First-principles data

When GaCdAsS in R3m is calculated with DFT-HSE06, the computed smallest valence-to-conduction band separation at the same k-point is 1.47 eV.
In the lab, ZrO2 (monoclinic, P21/c) shows a smallest direct gap of 5.3 eV (electron energy loss spectroscopy). We ran DFT-HSE06 on orthorhombic-I zirconium dioxide in Pbca and found that its computed smallest valence-to-conduction band separation at the same k-point is 5.17 eV.
In the lab, InBiS3 (Pnma) shows a band gap of 1.3 eV (film, 500 nm, optical absorption). When InBiS3 in Pnma is calculated with DFT-HSE06, the computed smallest valence-to-conduction band separation at the same k-point is 2.41 eV.
We ran DFT-HSE06 on MgGd2SiO6 in P2_1/c and found that its computed smallest valence-to-conduction band separation at the same k-point is 7.07 eV and its computed band gap in the presence of spin-orbit coupling is 6.76 eV.
When ScAsS3 in Pnma is calculated with DFT-HSE06, the computed smallest valence-to-conduction band separation at the same k-point is 1.71 eV.
We ran DFT-HSE06 on CdCeN2 in P3m1 and found that its computed smallest valence-to-conduction band separation at the same k-point is 2.97 eV, its crystal density is 7.38 g/cc and its E_hull (compound itself excluded from the hull) is 151 meV per atom.
When Ag3PTe4 in Pmn2_1 is calculated with DFT-HSE06, the computed smallest valence-to-conduction band separation at the same k-point is 0.74 eV, the crystal density is 5.85 g/cc and the E_hull (compound itself excluded from the hull) is 32 meV per atom.
When WCuAgTe4 in I222 is calculated with DFT-HSE06, the computed smallest valence-to-conduction band separation at the same k-point is 1.31 eV.
We ran DFT-HSE06 on SnCa2GeTe4 in Cmmm and found that its computed smallest valence-to-conduction band separation at the same k-point is 0.81 eV.
We ran DFT-HSE06 on Be2K2Si3O9 in P2_1/c and found that its computed smallest valence-to-conduction band separation at the same k-point is 6.71 eV.
We ran DFT-HSE06 on Mg2InSbTe2 in P3m1 and found that its computed smallest valence-to-conduction band separation at the same k-point is 1.42 eV.
We ran DFT-HSE06 on strontium tungstate in I4_1/amd and found that its computed smallest valence-to-conduction band separation at the same k-point is 6.13 eV.
When BeZn3S4 in R3m is calculated with DFT-HSE06, the computed smallest valence-to-conduction band separation at the same k-point is 3.83 eV.
We ran PBE0 on Ta2KRb3Cs2O8 in R3 and found that its computed smallest valence-to-conduction band separation at the same k-point is 5.67 eV, its crystal density is 4.51 g/cc and its E_hull (compound itself excluded from the hull) is 19 meV per atom.
When SnPb2GeTe4 in R3m is calculated with DFT-HSE06, the computed smallest valence-to-conduction band separation at the same k-point is 1.03 eV, the crystal density is 7.15 g/cc and the E_hull (compound itself excluded from the hull) is 32 meV per atom.
Experiment gives TeO2 (alpha-TeO2 (paratellurite), P41212) a smallest direct gap of 3.79 eV (powder, diffuse reflectance spectroscopy). When TeO2 in P212121 is calculated with DFT-HSE06, the computed smallest valence-to-conduction band separation at the same k-point is 4.44 eV.
We ran DFT-HSE06 on Zn8BeAs6 in Cmm2 and found that its computed smallest valence-to-conduction band separation at the same k-point is 0.60 eV.
As measured, BiCsS2 (β, CsSbS2 type, P21/c) has a band gap of 1.43 eV. We ran DFT-HSE06 on BiCsS2 in C2/c and found that its computed smallest valence-to-conduction band separation at the same k-point is 2.76 eV and its computed band gap in the presence of spin-orbit coupling is 2.28 eV.
Measurements on Sr3Al2O6 (Pa-3) find a band gap of 6.3 eV. We ran DFT-HSE06 on Sr3Al2O6 in P21212 and found that its computed smallest valence-to-conduction band separation at the same k-point is 5.32 eV, its crystal density is 4.07 g/cc and its E_hull (compound itself excluded from the hull) is 4 meV per atom.
We ran DFT-HSE06 on RuTaP in F-43m and found that its computed smallest valence-to-conduction band separation at the same k-point is 2.30 eV.
We ran DFT-HSE06 on NF3·3HF in P1 and found that its computed smallest valence-to-conduction band separation at the same k-point is 9.10 eV.
Experimentally, WO3 (P21/c) has a smallest direct gap of 3.5 eV (direct optical gap, photoelectrochemical). When monoclinic tungsten(VI) oxide in P2_1/c is calculated with DFT-HSE06, the computed smallest valence-to-conduction band separation at the same k-point is 2.93 eV.
When Bi3PTe2Br2 in R3m is calculated with DFT-HSE06, the computed smallest valence-to-conduction band separation at the same k-point is 1.04 eV.
We ran DFT-r2SCAN on BeBCN3 in P63/m and found that its computed smallest valence-to-conduction band separation at the same k-point is 2.50 eV.
We ran DFT-HSE06 on Fe4Ti3SiTe2 in P3m1 and found that its computed smallest valence-to-conduction band separation at the same k-point is 1.71 eV.
We ran DFT-HSE06 on GaCs2Sb2 in Pnma and found that its computed smallest valence-to-conduction band separation at the same k-point is 1.53 eV.
When Sn3TiO8 in Pc is calculated with DFT-HSE06, the computed smallest valence-to-conduction band separation at the same k-point is 3.31 eV, the crystal density is 6.32 g/cc and the E_hull (compound itself excluded from the hull) is 23 meV per atom.
We ran DFT-HSE06 on Rb2Zn5Sb4 in Cmcm and found that its computed smallest valence-to-conduction band separation at the same k-point is 0.60 eV, its computed band gap in the presence of spin-orbit coupling is 0.00 eV, its crystal density is 5.48 g/cc and its E_hull (compound itself excluded from the hull) is -8 meV per atom.
We ran DFT-HSE06 on K2Se3 in Aea2 and found that its computed smallest valence-to-conduction band separation at the same k-point is 1.58 eV and its computed band gap in the presence of spin-orbit coupling is 1.57 eV.
When Sn2GeOsS4 in P1 is calculated with DFT-HSE06, the computed smallest valence-to-conduction band separation at the same k-point is 2.06 eV.
We ran DFT-HSE06 on PdTe2Cl6 in P-1 and found that its computed smallest valence-to-conduction band separation at the same k-point is 2.66 eV and its computed band gap in the presence of spin-orbit coupling is 2.03 eV.
When SnSr3O4 in I-43m is calculated with DFT-HSE06, the computed smallest valence-to-conduction band separation at the same k-point is 2.76 eV and the computed band gap in the presence of spin-orbit coupling is 2.53 eV.